{"compound": "calcium gallium oxide (Ca5Ga6O14)", "space_group": "Cm, no. 8", "method": "HSE06", "calculated band gap E_g [eV]": 4.8}
{"compound": "lead palladium sulfide (Pb15PdS32)", "space_group": "I4, no. 79", "system": "(100) surface", "method": "r2SCAN", "γ_surf [J m-2]": 0.4}
{"compound": "FeB", "space_group": "Pccn", "method": "r2SCAN", "maximum magnetic moment on an individual atom [μ_B]": 2.14, "saturation magnetic polarisation J_s [T]": 1.34, "magnitude of the spin polarisation P at the Fermi energy [%]": 31, "FM stabilisation energy against the most favourable competing order [meV per magnetic atom]": 22, "observed": "FeB (FeB type, Pnma): saturation moment per atom 0.56 μB (bulk magnetic measurements); FeB (Pnma): ordered moment 1.1 μB (for Fe, 4 K, magnetisation)"}
{"compound": "K2Li2BaNiAs2S2", "space_group": "Pmma, no. 51", "system": "neutral S vacancy", "method": "r2SCAN", "ΔM_tot per vacancy [μ_B]": 0.00}
{"compound": "TaNi2TeSe", "space_group": "Pnma", "method": "r²SCAN+rVV10", "E_form [eV per atom]": -0.5}
{"compound": "titanium copper oxide (Ti4CuO2)", "space_group": "Cmcm, no. 63", "system": "(130) surface", "method": "the study of adsorption in BEEF-vdW (on RPBE's structures)", "standard deviation of the hydrogen adsorption energy over the BEEF-vdW ensemble [eV]": 0.10}
{"compound": "copper titanium oxide (CuTiO3)", "space_group": "Imm2, no. 44", "system": "(121) surface", "method": "r²SCAN+U", "remark": "may be polar", "γ_surf [J m-2]": 1.1}
{"compound": "ilmenite-type MgSnO3", "method": "r²SCAN+U, scaled to measurement", "E_em(Mn²⁺) from r²SCAN+U [eV]": 1.91}
{"compound": "Cs2PdS", "space_group": "P63/mmc", "method": "r2SCAN", "mean atomic volume [A^3/atom]": 35}
{"compound": "NdTaO4", "space_group": "P21/c", "method": "r2SCAN", "E_form [eV per atom]": -3.4}
{"compound": "scandium zirconium oxide (Sc2Zr8O19)", "space_group": "P-4m2, no. 115", "method": "G0W0@r²SCAN", "calculated G0W0 band gap [eV]": 4.80}
{"compound": "barium tin sulfide (Ba2SnS4)", "space_group": "Pnma, no. 62", "method": "r2SCAN", "magnetic moment [μB per atom]": 0.0}
{"compound": "ordered Ta0.5Nb0.5N", "space_group": "Pmm2, no. 25", "system": "(102) surface", "method": "r2SCAN", "γ_surf [J m-2]": 3.2}
{"compound": "Rb3TlCu2Nb2O2Te6", "space_group": "P21, no. 4", "method": "HSE06", "calculated band gap E_g [eV]": 1.7}
{"compound": "Cd4BeS5", "space_group": "I-4", "method": "r2SCAN", "bulk modulus B [GPa]": 66}
{"compound": "gallium aluminum iridium oxide (Ga2Al5IrO12)", "space_group": "P-1, no. 2", "system": "(100) surface", "method": "r2SCAN", "ionization energy [eV]": 4.9}